4H-SiC, relaxed from P63mc polymorph 1 by rev-vdW-DF2 -> K_0 215 GPa; vs experiment: bulk modulus 220 GPa (4H, 300 K, adiabatic, from measured elastic constants)
tetragonal tin lead germanide (SnPb5Ge6) [P-4m2] by PET-OMAD-S (machine-learned potential) -> K_0 42 GPa
orthorhombic yttrium niobium oxide (YNbO4) [Cmmm] by GGA-PBEsol -> K_0 183 GPa
hexagonal TaGeC2 [P6_3mc] by GGA-PBE -> K_0 157 GPa
orthorhombic lithium zinc germanide (Li2ZnGe) [Cmcm] by SevenNet-0 (machine-learned potential) -> K_0 34 GPa
WO3 [Pm-3m] by r²SCAN -> K_0 256 GPa; vs experiment: WO3 (P21/c): bulk modulus 27 GPa
rhombohedral cadmium indium gallium oxide (Cd2InGa3O8) [R-3m] by GGA-PBEsol -> K_0 160 GPa
Au [Fm-3m] by DFT-LDA -> K_0 194 GPa; vs experiment: bulk modulus 173 GPa (fcc)
ZnTiI6 [R-3] by PET-MAD-S 1.6 (machine-learned potential) -> K_0 25 GPa
trigonal magnesium cadmium zinc selenide (MgCdZnSe3) [P3m1] by GGA-PBE -> K_0 48 GPa
orthorhombic Fe-Pt-Pd compound Fe7Pt8Pd [Cmmm] by SevenNet-0 (machine-learned potential) -> K_0 169 GPa
rhombohedral cobalt platinum silicide (Co3PtSi4) [R3] by GFN1-xTB (tight binding) -> K_0 147 GPa
hexagonal titanium indium aluminum nitride (Ti4InAlN2) [P-6m2] by PET-OMAD-S (machine-learned potential) -> K_0 142 GPa
rhombohedral tantalum niobium tungsten boride (Ta2Nb2WB5) [R-3m] by PET-OMat-S (machine-learned potential) -> K_0 250 GPa
TiNi2Al [Fm-3m] by r²SCAN -> K_0 181 GPa
L12 MnNi3 [Pm-3m] by SevenNet-0 (machine-learned potential) -> K_0 181 GPa
Co2AgAl2 [I4/mmm] by SevenNet-l3i5 (machine-learned potential) (remark: doubtful: it relaxed to a cell whose proportions differ from the given one's by over 8%) -> K_0 149 GPa
trigonal gallium aluminum antimonide (GaAl2Sb3) [P3m1] by PET-MAD-S 1.6 (machine-learned potential) -> K_0 50 GPa
cubic Ga4SbAs3 [P-43m] by r²SCAN -> K_0 67 GPa
tetragonal niobium aluminum carbide (NbAlC2) [P4/mmm] by GGA-PBEsol -> K_0 259 GPa
monoclinic Hf-Nb compound HfNb [P2_1/m] by PET-OMat-S (machine-learned potential) -> K_0 117 GPa
cubic zinc copper indium oxide (ZnCuIn4O8) [F-43m] by MACE-MPA-0 (machine-learned potential) -> K_0 122 GPa
ZrSiTe [P4/nmm] by PBE+D3(BJ) -> K_0 88 GPa; vs experiment: bulk modulus 40.9 GPa (single crystal, high-pressure single-crystal X-ray diffraction)
orthorhombic Hg3S2Se [Imm2] by GGA-PBEsol -> K_0 57 GPa
beta-brass (CuZn) [Pm-3m] by GGA-PBE -> K_0 114 GPa; vs experiment: bulk modulus 116.1 GPa (298 K, adiabatic, from single-crystal elastic constants, ultrasonic)
rhombohedral scandium bismuth aluminum oxide (ScBi2AlO6) [R3] by MACE-MPA-0 (machine-learned potential) (remark: doubtful: it relaxed to a cell whose proportions differ from the given one's by over 8%) -> K_0 24 GPa
FeSi-type OsSi [P213] by GGA-PBE -> K_0 223 GPa
rhombohedral Sn2SeS3 [R-3m] by GGA-PBEsol -> K_0 40 GPa
trigonal HgCd2STe2 [P3m1] by GGA-PBEsol -> K_0 46 GPa
hexagonal scandium cadmium silicide (ScCdSi) [P-6m2] by GGA-PBE -> K_0 75 GPa
PtPd3GeSi3 [Pm] by MACE-MPA-0 (machine-learned potential) -> K_0 144 GPa
orthorhombic AlGaAsSb [Pmm2] by GGA-PBE -> K_0 54 GPa